First-principles data

xenotime-type scandium phosphate | DFT-HSE06 | magnetic moment per atom: 0.00 μB/atom
CsRb2Au3As2 (space group R-3m) | DFT-HSE06 | theoretical minimum direct band gap: 1.83 eV
nitrogen dioxide (space group P-1, No. 2) | r²SCAN+D4 | theoretical minimum direct band gap: 2.85 eV
Nb7O12Sc (space group R3, No. 146) | DFT-r2SCAN | crystal density: 5.40 g/cm3 | E_hull (compound itself excluded from the hull): 0 meV per atom | crystal binding energy relative to isolated atoms: 6.92 eV atom⁻¹
B4SSnTi4 (space group P-6m2, No. 187) | DFT-r2SCAN | crystal density: 5.41 g/cm3 | E_hull (compound itself excluded from the hull): 19 meV per atom | crystal binding energy relative to isolated atoms: 6.03 eV atom⁻¹ | electronic density of states at the Fermi level N(EF): 0.27 per eV per atom
PaPtSi (space group P6_3/mmc, No. 194) | DFT-r2SCAN | E_form: -1.03 eV atom⁻¹
AgBiS2 (space group P3121) | DFT-r2SCAN | magnetic moment per atom: 0.00 μB/atom
AgF4Na (space group I4/mcm, No. 140) | r²SCAN+rVV10 | incompressibility: 48 GPa
Mn3Al5 (space group I4/mmm), double counting: fixed, kelvin: 600 | PBEsol+DMFT at 600 K with a fixed double counting, paramagnetic | band gap of the paramagnetic state from DMFT: 0.0 eV | largest screened local moment along one axis from paramagnetic DMFT: 2.4 μ_B | max. local √⟨m_z²⟩ (DMFT): 2.89 μ_B
europium oxyhydroxide (space group R-3m, No. 166) | DFT-r2SCAN | maximum local magnetic moment: 5.93 μ_B | magnetisation μ0M: 1.41 T | min(E_non-FM) − EFM: 0.0 meV per magnetic atom
AgInS2 (space group Pna21) | a fit to the RPA's screening (on r²SCAN's bands) | screening parameter μ: 1.23 Å⁻¹
BrLaSe (space group P2_1/c, No. 14) | DD-r²SCANH with spin-orbit coupling | lowest direct band-to-band transition energy minus band gap in DD-r2SCANH: 0.04 eV
MnNi2Sb2V (space group I-42d, No. 122) | r²SCAN+rVV10 | magnetic moment per atom: 1.00 μB/atom
silver tetrachloroaurate (space group P2_1/c, No. 14) | DFT-r2SCAN | V/N: 24.6 Å3/atom [measured: AgAuCl4 (C2/c): volume 24.88 Å³/atom (diffraction)]
Li7MgMoO6F3 (space group P312) | DFT-r2SCAN | crystal density: 3.43 g/cm3 | E_hull (compound itself excluded from the hull): 18 meV per atom | crystal binding energy relative to isolated atoms: 4.75 eV atom⁻¹
CaIn7SrZn (space group P4mm, No. 99) | DFT-r2SCAN | crystal density: 6.14 g/cm3 | crystal binding energy relative to isolated atoms: 2.58 eV atom⁻¹ | electronic density of states at the Fermi level N(EF): 0.25 per eV per atom
Eu3Rh4Te5Y4 (space group R-3m, No. 166) | DFT-PBE | E_form: -1.23 eV atom⁻¹
Nd3HO4 (space group Pmma) | DFT-r2SCAN | E_form: -3.11 eV atom⁻¹
Ba4Co2Ga2O11 (space group R-3m, No. 166) | r²SCAN+U | V/N: 14.2 Å3/atom
hcp Li (space group P63/mmc) | DFT-r2SCAN | crystal density: 0.55 g/cm3 | E_hull (compound itself excluded from the hull): -1 meV per atom | crystal binding energy relative to isolated atoms: 1.58 eV atom⁻¹ | electronic density of states at the Fermi level N(EF): 0.46 per eV per atom [measured: density 0.544 g/cm³ (hcp, 78 K, X-ray diffraction); Li (Im-3m): cohesive energy 1.63 eV per atom (0 K)]
VRh6GaH2 (space group Fm-3m) | DFT-r2SCAN | E_form: -0.29 eV atom⁻¹
CuHMn2O6 (space group Pmn2_1, No. 31) | DFT-r2SCAN | V/N: 8.5 Å3/atom
Ba2Cd (space group P4/mmm, No. 123) | r²SCAN+rVV10 | crystal density: 4.49 g/cm3 | crystal binding energy relative to isolated atoms: 2.10 eV atom⁻¹ | electronic density of states at the Fermi level N(EF): 0.925 per eV per atom
CsH6RbV2 (space group P-6m2, No. 187) | r²SCAN+rVV10 | E_form: -0.35 eV atom⁻¹
PtYZn2 (space group Pmmn, No. 59), O at an interstitial site (O_i) | DFT-r2SCAN | O binding energy (one added atom): 3.86 eV | ΔV on adding one O atom: 7.2 Å^3 | change in total cell magnetisation on addition of one oxygen atom: 0.00 μ_B
AuInPdZr (space group F-43m, No. 216) | DFT-r2SCAN | E_form: -0.65 eV atom⁻¹
calcium hafnate (space group Imma, No. 74) | DFT-r2SCAN | crystal density: 6.88 g/cm3 | E_hull (compound itself excluded from the hull): 25 meV per atom | crystal binding energy relative to isolated atoms: 7.02 eV atom⁻¹
Ni2S3SeSn (space group Amm2, No. 38) | DFT-r2SCAN | crystal density: 5.34 g/cm3 | E_hull (compound itself excluded from the hull): 70 meV per atom | crystal binding energy relative to isolated atoms: 3.83 eV atom⁻¹
B2KO6P (space group Ama2, No. 40) | DFT-r2SCAN | magnetic moment per atom: 0.00 μB/atom
CoFeHO6Te (space group Pc, No. 7) | r²SCAN+U | V/N: 10.1 Å3/atom
CoMgSi (space group P4_122, No. 91), spin polarisation off | DFT-r2SCAN | E_form: -0.22 eV atom⁻¹
Fe6GeSi (space group P4/mmm) | DFT-r2SCAN | theoretical VBM–CBM gap: 0.00 eV